| crystal | space group | system | method | remark | V/N [Å³ per atom] | measured |
|---|---|---|---|---|---|---|
| ZnGeF6 | P-31c | - | OFR2 | - | 11.4 | - |
| V4Mo3Cu | P4/mmm | - | PBEsol | - | 13.7 | - |
| monoclinic CaTiGe₂O₇ | C2 | - | rigid-ion Morse (force field) | - | 12.7 | - |
| trigonal Cs₂MnF₆ | P3̄m1 | - | mBEEF | - | 18.8 | - |
| monoclinic CrCu₅ | C2/m | - | SevenNet-0 (machine-learned potential) | - | 12.0 | - |
| monoclinic K₄LiCuAsP | Cm | - | PET-OMAD-S (machine-learned potential) | - | 27.3 | - |
| monoclinic C₁₅H₇Cl₂N₄O₂ | P2₁/c | - | HSE06+D3(BJ) | doubtful: the cell isn't fully relaxed | 11.5 | volume = 11.85 Å³/atom (293 K, diffraction) |
| BiTe | Fm-3m | - | GFN1-xTB (tight binding) | - | 30.6 | volume = 33.85 Å³/atom (diffraction) |
| monoclinic Li₇Mg₅Ni₄Ag₂ | Cm | -0.5% isotropic strain within the (001) plane | PBEsol | - | 14.7 | - |
| RbKNaSb | P-3m1 | - | r2SCAN | - | 39.5 | - |
| rhombohedral Ca₂Ni₃As | R3̄m | - | r2SCAN | - | 15.9 | - |
| orthorhombic Ti₅Pt | Cmmm | under uniaxial strain of +3% in the [010] direction | PET-MAD-S 1.6 (machine-learned potential) | - | 16.7 | - |
| Cu6AlGaPtO8 | F-43m | - | r2SCAN | - | 12.3 | - |
| triclinic Ba₈Cu₃Au₃Zn₂ | P1 | - | r2SCAN+D3(BJ)-ATM | - | 33.2 | - |
| Nb₂AlC MAX phase | P6₃/mmc | - | r2SCAN-L | - | 14.5 | - |
| rhombohedral MnBO₃ | R3̄c | - | LDA | - | 8.5 | - |
| tetragonal AuAl₈ | I4/mmm | -0.75% isotropic strain within the (100) plane | r2SCAN | - | 15.8 | - |
| Li2HgSiS3Se | P1 | - | PBEsol | - | 21.4 | - |
| monoclinic C₆H₆IP | P2₁/m | - | rVV10 | - | 13.1 | - |
| tetragonal Cu₂RhAl₃ | P4/mmm | - | SevenNet-l3i5 (machine-learned potential) | - | 13.5 | - |
| triclinic V₂WO₈ | P1 | Cm ordering, 50% unlike pairs | r2SCAN | - | 12.9 | - |
| ZrRuCoGe | F-43m | - | MACE-MPA-0 (machine-learned potential) | - | 14.8 | - |
| orthorhombic Ca₄RhAl₃ | Pmm2 | - | r2SCAN | - | 26.8 | - |
| C32H26P2O4 | P-1 | - | vdW-DF3-opt2 | - | 9.2 | - |